Simulation summary

At the HSE06 hybrid DFT level, Sr2CaO3 in P-3m1, #164 shows a volume of 16.0 Å³/atom.

According to PET-OMat-S (machine-learned potential), a neutral P-on-Sb antisite (P_Sb) (site 2 of 4) in GaAl2PSb2 in P1, #1 (24-atom supercell, referenced to the pure elements) has a formation energy of -0.80 eV.

According to DFT (PBEsol), a (100)-oriented surface of WSi2C3 in Imm2, #44 (7.6 Å slab) has a work function of 4.80 eV.

At the r²SCAN+rVV10 level, a sheet of SnGeSe3 in P-31m, #162 (2-layer-thick film) shows a mean distance to the nearest neighbour of 2.465 Å, a height between the outermost atoms of 10.51 Å and a mean spacing of the layers of 6.767 Å.

At the DFT (PBEsol) level, a Zn-on-Ni substitution (Zn_Ni) (5-fold site) in UNi2As2 in Cmme, #67 (1 in every 12 substituted) shows a lattice constant a of 5.883 Å, a lattice constant b of 5.870 Å, a lattice constant c of 9.059 Å, a mean distance from the doped site to its 5 nearest neighbours of 2.455 Å and a change in volume per atom of 1.419 %.

As measured, Ca2CrSbO6 (P21/c) has a saturation moment per atom of 0.236 μB (powder, 5 K, magnetometry). According to WC, Ca2CrSbO6 in P21/c, #14 has a magnetic moment of 0.30 μB/atom.

At the r²SCAN-L level, a Nb-on-Ta substitution (Nb_Ta) in TaCo2Cu in Fm-3m, #225 (1 in every 8 substituted) (remark: doubtful: it includes the strain energy of another functional's geometry) shows a substitution energy of 0.20 eV.

According to HSE06 hybrid DFT, Li2AuSn2 in I41/amd, #141 has a calculated band gap of 0.00 eV.

According to DFT (PBEsol), BaFe2Ga5 in C2/m, #12 has a magnetic moment of 0.28 μB/atom.

At the mBJ level, CsKTeCl4I2 in I-4m2, #119 shows an onset of strong absorption (10 per μm) of 2.478 eV, a reflectance at 589 nm of 17.66 %, a refractive index at 589 nm of 2.450, an extinction coefficient at 589 nm of 0.000, a refractive index at 193 nm of 0.863 and an extinction coefficient at 193 nm of 0.024.

At the HSE06 hybrid DFT level, Cd8Zn2S2Te5Se3 in C2, #5 shows a calculated band gap of 1.47 eV.

According to r²SCAN-L, RbHI2 in I4/mcm (remark: doubtful) has a hole mass (harmonic mean over directions) of 0.932 m_e.

At the DFT (PBEsol) level, a (001) film of MoRu6 (approximately 12 Å thick, {210} in cubic notation, with iron replacing the outermost ruthenium) shows a magnetic moment of 0.32 μB/atom.

According to WC, a neutral Cr-on-Ti antisite (Cr_Ti) in AgCrTiS4 in P2/m, #10 (cell size N_atoms = 28) has a net spin moment of the cell of 14 μB and a largest spin moment on one atom of 2.877 μB.

According to BEEF-vdW, MgY2Sn9 in P4/mmm, #123 has a density of states within about 0.4 eV of the Fermi level of 0.497 states/eV per atom.

At the DFT (PBEsol) level, a neutral C vacancy (V_C) (site 2 of 6) in WMoSi4C6 in P3m1, #156 (48-atom supercell, referenced to the pure elements) shows a formation energy of 1.82 eV.

According to HSE06 hybrid DFT, the (010) surface of InGaP2 in Cm (6.0 Å film) has a mean distance to the nearest neighbour of 2.396 Å, a distance between the film's outermost nuclei of 4.538 Å and a shortest distance between two atoms of 2.320 Å.

According to DFT (PBEsol), TiNbAl6 in P4/mmm, #123 has a volume of 15.5 Å³/atom.

At the DFT (PBEsol) level, a (100)-oriented surface of Pt3Ni7 in C2/m, #12 (12.8 Å slab) shows a magnetic moment of 0.62 μB/atom.

At the DFT (PBEsol) level, Mo2Ru3Co3 in Amm2, #38 shows a density of states within about 0.4 eV of the Fermi level of 0.909 states/eV per atom.

According to r2SCAN meta-GGA, a (110)-oriented surface of RuPtNiAl3 in P4mm, #99 (6.4 Å slab) has a work function of 4.86 eV.

According to r2SCAN meta-GGA, a neutral Te vacancy (V_Te) in YScCTe in P63mc, #186 (32-atom supercell, referenced to the pure elements) has a formation energy of 2.98 eV.

According to HSE06 hybrid DFT, Sc6Bi2SbSe3 in C2/m, #12 has a bulk modulus of 76 GPa.

At the HISS level, a (100)-oriented surface of La3B4 in Immm, #71 (7.9 Å slab) shows a work function of 2.42 eV.

According to BEEF-vdW, a neutral Mn vacancy (V_Mn) in Sc2MnNi2 in C2/m, #12 (cell size N_atoms = 30) has a density of states within about 0.4 eV of the Fermi level of 0.952 states/eV per atom, a spin polarisation near the Fermi level of -4.65 %, a net spin moment of the cell of 3.171 μB and a largest spin moment on one atom of 3.347 μB.

At the DFT (PBEsol) level, Sc3IrGa2Al3 in P-62m, #189 shows a bulk modulus of 110 GPa.

At the HSE06 hybrid DFT level, a (101)-oriented surface of Cs2TeI4 in I4/mmm, #139 (19.3 Å slab) shows a calculated smallest direct gap of 2.553 eV.

According to HSEsol, a (10-10)-oriented surface of Nb2Co3Al in P63/mmc, #194 (8.4 Å slab) has a calculated band gap of 0.00 eV.

At the DFT (PBEsol) level, a (11-20)-oriented surface of Mg7Pd2Ag in P3m1, #156 (9.2 Å slab) shows a work function of 3.59 eV.

At the HSE06 hybrid DFT level, a neutral Mn vacancy (V_Mn) in a sheet of MnTeMoO6 (cell size N_atoms = 36) (remark: doubtful) shows an ionization potential of 7.62 eV.

According to HSE06 hybrid DFT, the (100) surface of LaCuAuGe2 in I-4m2 (4.3 Å film) has a calculated band gap of 0.00 eV.

At the rVV10 level, a neutral Te vacancy (V_Te) (site 3 of 4) in Pt5PdTe12 in C2/m, #12 (36-atom supercell, referenced to the pure elements) shows a formation energy of 1.65 eV.